DFT (PBEsol) run on Al₂CoO₄ spinel, +1.2% equibiaxial strain in (001) (remark: without LO-TO splitting) finished: highest-frequency Γ mode without LO–TO splitting = 741 1/cm; vs expt.: unstrained Al2CoO4 (Fd-3m): highest zone-centre phonon 751 cm⁻¹ (powder, Raman)
PET-MAD-S 1.6 (machine-learned potential) run on cubic TiBaO₃ [Pm3̄m], -2.4% equibiaxial strain in (001) (remark: without LO-TO splitting) finished: highest-frequency Γ mode without LO–TO splitting = 491 1/cm; vs expt.: unstrained TiBaO3 (P4mm): highest zone-centre phonon 519 cm⁻¹ (polycrystal, Raman)